Computed values

Experiment gives RuSb2 (Pnnm) a volume of 21.05 Å³/atom (diffraction). With optB86b-vdW, we obtain for marcasite-type RuSb2 [Pnnm] an average volume per atom of 21.5 Å³ per atom.

When TiO2 (I41/amd) is measured, the formation enthalpy is -224.6 kcal/mol, or -3.247 eV/atom (anatase, 298 K). With PBE+D3, we obtain for anatase TiO2 [I41/amd] a ΔH$_f$ of -3.06 eV/atom.